DFT results

We ran PBE+D4 on orthorhombic Al4PAs2Sb (Pmm2, no. 25) (uniaxial [100] strain of +1.6%) and found that its cell volume per atom is 23.7 Å³ per atom.

We ran GGA-PBEsol on cubic PbRuO3 (Pm-3m, no. 221) and found that its cell volume per atom is 12.1 Å³ per atom.

When trigonal RuCoNiSi6 (P3m1, no. 156) is calculated with GGA-PBEsol, the cell volume per atom is 13.4 Å³ per atom.

When rhombohedral NaYAsBr (R3m, no. 160) is calculated with r²SCAN, the cell volume per atom is 27.4 Å³ per atom.

We ran GGA-PBE on orthorhombic ZrTi9Ge6 (Amm2, no. 38) (at 6 GPa) and found that its cell volume per atom is 16.0 Å³ per atom.

We ran PBE+D3(BJ) on orthorhombic Bi4O4Cl3Br (Amm2, no. 38) (ε_biax = -1.5% in the (001) plane) and found that its cell volume per atom is 19.1 Å³ per atom.

We ran GGA-PBEsol on LaCuOS (P4/nmm) (+1.5% uniaxial strain along [110]) and found that its cell volume per atom is 16.3 Å³ per atom. In the lab, unstrained LaCuOS (P4/nmm) shows a volume of 17.00 Å³/atom (diffraction).

We ran PET-MAD-S 1.6 (machine-learned potential) on tetragonal CuInSn2P4 (I-4, no. 82) and found that its cell volume per atom is 23.4 Å³ per atom.

When monoclinic SnGeSi2O8 (C2, no. 5) is calculated with SevenNet-0 (machine-learned potential), the cell volume per atom is 16.3 Å³ per atom.

When trigonal Zr2SSe3 (P3m1, no. 156) is calculated with rev-vdW-DF2, the cell volume per atom is 24.4 Å³ per atom.

When Co3NiSi4 (R3) (+1.5% biaxial strain in the (0001) plane) is calculated with GFN1-xTB (tight binding), the cell volume per atom is 11.8 Å³ per atom.

We ran PBE+D3(BJ) on monoclinic W4S5Se3 (Pm, no. 6) (ε_biax = +3% in the (001) plane) and found that its cell volume per atom is 19.3 Å³ per atom.

We ran SevenNet-0 (machine-learned potential) on orthorhombic CaZn2NSb (Pmmm, no. 47) and found that its cell volume per atom is 18.5 Å³ per atom.

We ran GGA-PBE on B2 FeRh (Pm-3m) and found that its cell volume per atom is 13.6 Å³ per atom. Experiment gives FeRh (Pm-3m) a volume of 13.41 Å³/atom (diffraction).

We ran SCAN on hexagonal zinc (P6/mmm, no. 191) and found that its cell volume per atom is 14.5 Å³ per atom. When Zn (P63/mmc) is measured, the volume is 15.21 Å³/atom (diffraction).

We ran PET-OMat-S (machine-learned potential) on orthorhombic CSi7 (Amm2, no. 38) (uniaxial [010] strain of -0.5%) and found that its cell volume per atom is 17.6 Å³ per atom.

We ran PET-MAD-S 1.6+D3(BJ) (machine-learned potential) on kyanite (Al2SiO5) (P-1) and found that its cell volume per atom is 9.1 Å³ per atom. Experimentally, it has a volume of 9.19 Å³/atom (diffraction).

We ran GGA-PBE on orthorhombic Ba2TiSnO6 (Pmm2, no. 25) (at 12 GPa) and found that its cell volume per atom is 13.0 Å³ per atom.

When Ti4CN3 (C2/m) is calculated with GFN1-xTB (tight binding), the cell volume per atom is 9.4 Å³ per atom.

We ran PET-MAD-S 1.6 (machine-learned potential) on orthorhombic Si3C2Ge (Cmc2_1, no. 36) (at 8 GPa) and found that its cell volume per atom is 12.3 Å³ per atom.

When hexagonal MgZn2O3 (P6_3mc, no. 186) is calculated with MACE-MPA-0 (machine-learned potential), the cell volume per atom is 12.3 Å³ per atom.

When hexagonal IrCoGe (P6_3/mmc, no. 194) (at 6 GPa) is calculated with PET-MAD-S 1.6 (machine-learned potential), the cell volume per atom is 12.4 Å³ per atom.

When orthorhombic Ga2AlSb3 (Imm2, no. 44) is calculated with PET-OMat-S (machine-learned potential), the cell volume per atom is 30.1 Å³ per atom.

When AgCu (P3m1) is calculated with MACE-MPA-0 (machine-learned potential), the cell volume per atom is 15.2 Å³ per atom.

We ran MACE-MPA-0 (machine-learned potential) on trigonal Ca4AlGa3Si4H4 (P3m1, no. 156) and found that its cell volume per atom is 17.0 Å³ per atom.

We ran r2SCAN+D3(BJ) on rhombohedral WSTe (R3m, no. 160) and found that its cell volume per atom is 21.2 Å³ per atom.

When rhombohedral CsNaPb2F6 (R3, no. 146) is calculated with LAK, the cell volume per atom is 19.3 Å³ per atom.

We ran r²SCAN on orthorhombic PbMn2SeTe2 (Imm2, no. 44) and found that its cell volume per atom is 34.3 Å³ per atom.

When orthorhombic MnPdF4 (Cmmm, no. 65) (AFM stacking of FM (010) layers) is calculated with GGA-PBEsol, the cell volume per atom is 13.2 Å³ per atom.

When Y2CoGa8 (P4/mmm) is calculated with r2SCAN+rVV10, the cell volume per atom is 17.5 Å³ per atom.

When cubic germanium nitride (I-43d, no. 220) (ε_biax = +1.5% in the (111) plane) is calculated with GGA-PBEsol, the cell volume per atom is 11.5 Å³ per atom.

When Fe3PtNi8 (Pmmm) (-1.5% biaxial strain in the (100) plane) is calculated with GGA-PBEsol, the cell volume per atom is 10.9 Å³ per atom.